First-principles data

Crystal	Symmetry	Case	Functional	Remark	Result	experiment
intermetallic URuGa	P-62m, No. 189	(10-10) surface plane, 17.4 Å film	DFT-PBEsol	-	γ_surf 1.9 J/m^2	-
hafnium zirconium gallium silicide Hf2Zr2GaSi	C2, No. 5	-	OFR2	-	E_f -0.6 eV per atom	-
AgAlSTe	Cc, No. 9	-	PET-OMat-S (machine-learned potential)	-	average volume per atom 26 Å3/atom	-
lanthanum aluminum germanide La3Al4Ge2	C2/m, No. 12	Zn_Ge defect, 1 in 6	DFT-PBEsol	-	substitution energy E_sub 1.0 eV	-
barium copper bismuth sulfide Ba2Cu2BiS5	C2/m, No. 12	-	PET-MAD-S 1.6 (machine-learned potential)	-	E_f -1.2 eV per atom	-
MgAl2Se4	-	Ge substituting for Al in a sheet, 1 in 8	DFT (r2SCAN)	-	a 3.914 Å; thickness between the outermost atoms 9.579 Å; mean dopant-site bond length (CN = 4) 2.540 Å; areal strain based on area per atom 1.327 %	-
Ir4Rh5Ni	P4/mmm	(110) surface, 7.6 Å film	DFT-PBEsol	-	γ_surf 3.1 J/m^2	-
iron silicide Fe11Si5	Pm-3m, No. 221	-	hybrid DFT (HSE06)	-	N(E) within ~0.4 eV of EF 0.425 states/eV per atom; spin polarization ratio near the Fermi energy -40.19 %; maximum site-projected spin moment 2.944 μ_B	-
lanthanum nickel antimonide LaNiSb	P63/mmc, No. 194	(11-20) surface plane, 6.5 Å film	DFT-PBEsol	-	ionisation energy 3.7 eV	-
ordered Cd0.5Zn0.5S	I-42d, No. 122	(110) surface plane, 7.9 Å film	HSE12s	-	calculated electronic band gap 3.1 eV	-
ScIrAl2	Cmcm	(001) surface, 7.0 Å film	DFT (LDA)	-	vacuum work function 4.0 eV	-
sodium barium tantalum oxide NaBa3Ta2O9	P-3m1, No. 164	neutral Na_Ba defect (site 1 of 2), 30-atom cell, from the pure elements	DFT-PBEsol	-	E_form 5.2 eV	-
ordered Hf0.5Zr0.5Au	P4mm, No. 99	-	hybrid DFT (HSE06)	-	average volume per atom 20 Å3/atom	-
Rb2AgBr3Cl	Amm2, No. 38	-	DFT-PBEsol	-	E_f -1.3 eV per atom	-
intermetallic CrFeCoGa	F-43m, No. 216	-	TASK	-	magnetic moment 1.4 μB/atom	saturation moment per atom = 0.5175 μB (cubic quaternary Heusler, LiMgPdSn type, 8 K, magnetisation isotherm)
intermetallic VCr2Mn3	P4/mmm, No. 123	-	PET-OMat-S (machine-learned potential)	without LO-TO splitting	highest phonon wavenumber at q = 0 (without LO–TO splitting) 297 cm⁻¹	-